crystal & symmetry & case & functional & result & measured \\
\hline
BeZn2CdTe4 & #111 & - & r²SCAN & crystal density 5.544 g/cm^3; average nearest-neighbor distance 2.574 angstrom; lattice parameter along the a axis 6.136 angstrom; length of lattice vector c 6.067 angstrom; average Te-site bond length (4 nearest neighbors) 2.651 angstrom & - \\
TiW & #65 & - & r²SCAN & crystal density 12.02 g/cm^3; average nearest-neighbor distance 2.738 angstrom; lattice parameter along the a axis 3.167 angstrom; cell parameter along the b axis 4.525 angstrom; length of lattice vector c 4.467 angstrom; average Ti-site bond length (8 nearest neighbors) 2.750 angstrom & - \\
Ag & Fm-3m & +0.75% biaxial strain in the (110) plane & r²SCAN & crystal density 10.28 g/cm^3; average nearest-neighbor distance 2.881 angstrom; shortest Ag–neighbor distance in the first coordination shell 2.881 angstrom; largest Ag–ligand distance in the first coordination shell 2.924 angstrom; (110) out-of-plane strain -0.751 % & unstrained Ag (cubic, Fm-3m): density 10.49 g/cm³ \\
K2NbO3F & I4mm & - & r²SCAN & crystal density 3.685 g/cm^3; average nearest-neighbor distance 2.182 angstrom; lattice parameter along the a axis 3.957 angstrom; length of lattice vector c 13.70 angstrom; average K-site bond length (9 nearest neighbors) 2.829 angstrom & - \\
Ca3GeO & #74 & - & HSE & crystal density 3.301 g/cm^3; average nearest-neighbor distance 2.517 angstrom; lattice parameter along the a axis 6.666 angstrom; cell parameter along the b axis 9.429 angstrom; length of lattice vector c 6.686 angstrom; mean interatomic distance between germanium and its 12 nearest neighbouring atoms 3.339 angstrom & a = 6.676, b = 9.441, c = 6.676 Å (single crystal, 100 K, single-crystal XRD, on the paper's own axes) \\
Sr2AgIn3 & #8 & - & r²SCAN & crystal density 6.059 g/cm^3; average nearest-neighbor distance 3.063 angstrom; lattice parameter along the a axis 11.70 angstrom; cell parameter along the b axis 4.952 angstrom; length of lattice vector c 8.001 angstrom; conventional-cell β 132.1 ° & - \\
Mg3ZnS3Se & #156 & - & r²SCAN & crystal density 2.860 g/cm^3; average nearest-neighbor distance 2.425 angstrom; lattice parameter along the a axis 4.011 angstrom; length of lattice vector c 13.06 angstrom; average Mg-site bond length (4 nearest neighbors) 2.474 angstrom & - \\
RbKCd2As2 & #164 & - & r²SCAN & crystal density 4.453 g/cm^3; average nearest-neighbor distance 2.980 angstrom; lattice parameter along the a axis 4.551 angstrom; length of lattice vector c 10.38 angstrom; average As-site bond length (3 nearest neighbors) 2.628 angstrom & - \\
TiSiO4 & #119 & - & r²SCAN & crystal density 1.887 g/cm^3; average nearest-neighbor distance 1.649 angstrom; lattice parameter along the a axis 5.585 angstrom; length of lattice vector c 7.896 angstrom; average Ti-site bond length (4 nearest neighbors) 1.801 angstrom & - \\
spinel Ge3N4 & - & -2% uniaxial strain along [001] & HSE & crystal density 6.673 g/cm^3; average nearest-neighbor distance 1.904 angstrom; shortest Ge–neighbor distance in the first coordination shell 1.882 angstrom; largest Ge–ligand distance in the first coordination shell 1.991 angstrom; avg. transverse strain εT 0.624 % & unstrained Ge3N4 (γ, spinel, Fd-3m): density 6.57 g/cm³ \\
Ti2Cu & #11 & - & r²SCAN & crystal density 5.851 g/cm^3; average nearest-neighbor distance 2.611 angstrom; lattice parameter along the a axis 2.841 angstrom; cell parameter along the b axis 4.396 angstrom; length of lattice vector c 7.306 angstrom; conventional-cell β 97.85 ° & - \\
La3Y2Si2O12 & #12 & - & r²SCAN & crystal density 5.476 g/cm^3; average nearest-neighbor distance 2.039 angstrom; lattice parameter along the a axis 12.57 angstrom; cell parameter along the b axis 5.699 angstrom; length of lattice vector c 7.523 angstrom; conventional-cell β 108.6 ° & - \\